At the r²SCAN+U level, RaLaCuO2(BO3) (space group P4bm) shows a 5d-projected electron count per La site in the occupied bands of 1.2, a barycentre of the filled part of the La 5d band referenced to the valence band edge Ev of -2.98 eV, a 4f-projected electron count per La site in the occupied bands of 0.2, a barycentre of the filled part of the La 4f band referenced to the valence band edge Ev of -1.88 eV, a 3d-projected electron count per Cu site in the occupied bands of 9.2 and a barycentre of the filled part of the Cu 3d band referenced to the valence band edge Ev of -3.55 eV.
According to DFT-HSE06, C8H7CoNO5 (space group P-1) has a calculated minimum direct band gap of 3.59 eV.
According to DFT-r2SCAN, Ti2Al (space group Cmcm) has a formation energy from the elements of -0.33 eV atom⁻¹.
According to r²SCAN+rVV10, TlAuI6 (space group P-1) has an EFG tensor eigenvalue Vzz for Tl of 10.4 ×10²¹ V/m² and an EFG asymmetry (Tl) of 0.62.
According to DFT-r2SCAN, Ta2Nb9 (space group C2/m) has a L* of 77, an a* coordinate in CIELAB color space of 2, a b* (CIELAB color) of -3 and a CIELAB chroma C* of 4.
At the r²SCAN+rVV10 level, SrCa2AgN (space group P4/mmm) shows a 4d-projected electron count per Ag site in the occupied bands of 9.9, a mean energy of the filled silver 4d states measured from the Fermi level of -4.85 eV, a 2p-projected electron count per N site in the occupied bands of 4.9 and a mean energy of the filled nitrogen 2p states measured from the Fermi level of -1.93 eV.
At the DFT-r2SCAN level, Sc2RuBi (space group P4/mmm) shows a R(450 nm) of 50 %, a R(550 nm) of 51 %, a R(633 nm) of 54 % and a R(650 nm) of 55 %.
At the r²SCAN+rVV10 level, BaCaAg2As2 (space group P-3m1) shows a K/G of 1.66, a compressional wave velocity of 4.14 km/s, a transverse sound velocity of 2.39 km/s, an average sound speed v_avg of 2.66 km/s, a Debye temperature (ΘD) of 273 K and a lower limit of lattice thermal conductivity of 0.59 W/mK.
According to r²SCAN+rVV10, C6H14MgN8O14 (space group P-1) has a 2p-projected electron count per C site in the occupied bands of 2.6, a barycentre of the filled part of the C 2p band referenced to the valence band edge Ev of -4.54 eV, a 2p-projected electron count per O site in the occupied bands of 4.7, a barycentre of the filled part of the O 2p band referenced to the valence band edge Ev of -3.08 eV, a 2p-projected electron count per N site in the occupied bands of 2.6 and a barycentre of the filled part of the N 2p band referenced to the valence band edge Ev of -4.74 eV.
According to DFT-r2SCAN, Ti8PtSn2 (space group C2/m) has a max. atomic-sphere spin moment ms of 0.85 μ_B.
According to DFT-r2SCAN, Gd2Al (space group Pnma) has a Gd 5d partial density of states at the Fermi level per eV per Gd atom of 0.81, a Gd 4f partial density of states at the Fermi level per eV per Gd atom of 0.030 and an Al 3p partial density of states at the Fermi level per eV per Al atom of 0.53.
According to r²SCAN+U, nickel tantalate (space group P321) has a Curie-Weiss temperature θCW of -5.7 K. As measured, NiTa2O6 (P42/mnm) has a Curie-Weiss temperature of -32 K (from the magnetic susceptibility, on a powder).
According to DFT-r2SCAN, BaMoRuP2 (space group I-4m2) has a mean Ba Bader volume of 26.2 Å3, a mean Mo Bader volume of 15.7 Å3, a mean Ru Bader volume of 18.1 Å3 and a mean P Bader volume of 21.7 Å3.
At the DFT-r2SCAN level, morinite (NaCa2Al2(PO4)2(OH)F4·2H2O) shows a hydrostatic pressure coefficient of the energy gap of 82.5 meV/GPa, a calculated band-gap deformation potential dE_g/d ln V of -6.76 eV, a calculated volume deformation potential of the minimum direct band gap of -6.76 eV and a B of 82.0 GPa.
At the DFT-r2SCAN level, MgTi3Co4 (space group R-3m) shows a saturation magnetization of 0.22 T and a spin polarization at the Fermi level of 88 %.
At the r²SCAN shifted to the HSE06 gap level, Bi3NbO7 (space group P-1) shows a direct absorption onset at α = 1 μm⁻¹ of 3.81 eV, a calculated blueshift of the absorption onset from the bandgap of 0.30 eV, a direct absorption onset at α = 10 μm⁻¹ of 4.07 eV, an optical absorption coefficient for vertical transitions at a wavelength of 589 nm of 0.00 per μm and a η_max of an ideal 0.5 μm thick solar cell (direct transitions only) of 0.2 %.